{"compound": "NbZr2Sb", "space_group": "P4/mmm", "method": "optB88-vdW", "average DOS within approximately ±0.2 eV of the Fermi level [states/eV per atom]": 0.627, "average band velocity magnitude at EF [10⁵ m/s]": 3.950}
{"compound": "Y5Mo2O12", "space_group": "C2/m", "system": "-1.5% uniaxial strain along [100]", "method": "DFT (r2SCAN)", "unit-cell parameter a [Å]": 12.08, "lattice parameter b [Å]": 5.736, "cell length c [Å]": 7.545, "volumetric mass density [g cm⁻³]": 5.524, "average distance from each atom to its closest neighbor [Å]": 2.105, "minimum first-shell coordination distance d_min of Mo [Å]": 1.909, "observed": "Y5Mo2O12 (C2/m): a = 12.238, b = 5.718, c = 7.484 Å (single crystal, single-crystal X-ray diffraction, on the paper's own axes)"}
{"compound": "C4H8N10O8", "space_group": "P-1", "system": "(010) biaxial strain, ε = -1.6%", "method": "HSE06+D3(BJ)", "remark": "doubtful", "directional harmonic mean hole mass ⟨1/mh*⟩⁻¹ [mₑ]": 5.232}
{"compound": "akimotoite (MgSiO3)", "space_group": "R-3", "system": "-3% uniaxial strain along [1-100]", "method": "DFT (PBEsol)", "cell volume per atom [Å^3/atom]": 8.7, "observed": "unstrained MgSiO3 (R-3): volume = 8.75 Å³/atom (diffraction)"}
{"compound": "FeIrScB2", "space_group": "I-4m2", "method": "DFT (r2SCAN)", "average DOS within approximately ±0.2 eV of the Fermi level [states/eV per atom]": 0.399, "spin polarization P close to the Fermi level [%]": -10.92, "max. atomic spin moment ms [μB]": 2.319}
{"compound": "Zn6NbZr", "space_group": "Cmmm", "system": "chemically ordered, Cmmm", "method": "HISS", "average DOS within approximately ±0.4 eV of the Fermi level [states/eV per atom]": 0.371}
{"compound": "CrTa2Te6", "space_group": "C2/m", "method": "hybrid DFT (HSE06)", "calculated energy gap [eV]": 0.00}
{"compound": "Au5Y2P2", "space_group": "P4/mmm", "method": "DFT (r2SCAN)", "calculated energy gap [eV]": 0.00}
{"compound": "WCd2MgN4", "space_group": "I-42m", "method": "WC", "formation energy per atom [eV/atom]": -0.51}
{"compound": "BiZnCaSb", "space_group": "I4/mmm", "method": "DFT (PBEsol)", "average DOS within approximately ±0.2 eV of the Fermi level [states/eV per atom]": 0.212}
{"compound": "V2HfBaO8", "space_group": "P-3m1", "method": "SCAN", "electron effective mass m* [mₑ]": 1.18}
{"compound": "MoRb4S4", "space_group": "P-43m", "system": "shear strain of +2.4% between the [110] and [001] directions", "method": "DFT (r2SCAN)", "directional harmonic mean hole mass ⟨1/mh*⟩⁻¹ [mₑ]": 2.347, "max. atomic spin moment ms [μB]": 1.475, "ΔE vs. the undeformed cell [meV atom⁻¹]": 0.435, "shear stress [GPa]": 0.165}